According to optB88-vdW, B2 ScPt (Pm-3m) has a formation enthalpy of -1.31 eV per atom. Measurements on ScPt (Pm-3m) find a formation enthalpy of -209.6 kJ/mol.

According to DFT (LDA), kesterite Cu2ZnGeSe4 has a formation enthalpy of -0.34 eV per atom.

At the r2SCAN+rVV10, corrected for spin-orbit coupling level, monoclinic Tl2TeI6 (P21/c, #14) shows a formation enthalpy of -0.38 eV per atom.

According to BLYP, monoclinic Pb2O3 (P21/c, #14) has a formation enthalpy of -0.98 eV per atom. When it is measured, the formation enthalpy is -491.7 kJ/mol (298 K).

According to BLYP, rock-salt TmTe (Fm-3m, #225) (4f electrons treated as valence) has a formation enthalpy of -1.58 eV per atom.

At the vdW-DF-cx level, rhombohedral Bi2Te3 shows a formation enthalpy of -0.21 eV per atom. As measured, it has a formation enthalpy of -77.4 kJ/mol (298 K).

According to rVV10, Ni2P (P-62m) has a formation enthalpy of -0.37 eV per atom. When Ni2P (P-62m) is measured, the formation enthalpy is -44 kcal/mol (298 K).

According to PET-OMATPES (a learned potential that was trained on r2SCAN), at its own relaxed structure and not DFT's, spherocobaltite (CoCO3) has a formation enthalpy of -1.34 eV per atom. In experiments on CoCO3 (R-3c), the formation enthalpy is -723 kJ/mol.

At the r2SCAN+U level, Ba2YCu4O8 (Y124) shows a formation enthalpy of -1.92 eV per atom.

According to DFT-HSE06, B1 RbBr has a formation enthalpy of -1.90 eV per atom. As measured, it has a formation enthalpy of -394.59 kJ/mol (298 K).

According to HSE06, corrected for spin-orbit coupling, tetragonal scheelite BiVO4 has a formation enthalpy of -1.85 eV per atom.

At the HSE06+D3 level, tetragonal EuSe2 (I4/mcm, #140) shows a formation enthalpy of -1.61 eV per atom.

At the BEEF-vdW, with its ensemble's spread level, tetragonal Rh2TiSn (I4/mmm, #139) shows a formation enthalpy of -0.71 eV per atom.

At the SCAN level, orthorhombic Ba2SmInSe5 (Cmc21, #36) shows a formation enthalpy of -1.88 eV per atom.

According to PBE0, orthorhombic Ag2SO4 (Fddd) has a formation enthalpy of -0.95 eV per atom. Experimentally, it has a formation enthalpy of -170.5 kcal/mol, or -1.056 eV/atom (298 K).

At the r2SCAN0 level, La3Ni (Pnma) shows a formation enthalpy of -0.16 eV per atom. When it is measured, the formation enthalpy is -52.1 kJ/mol.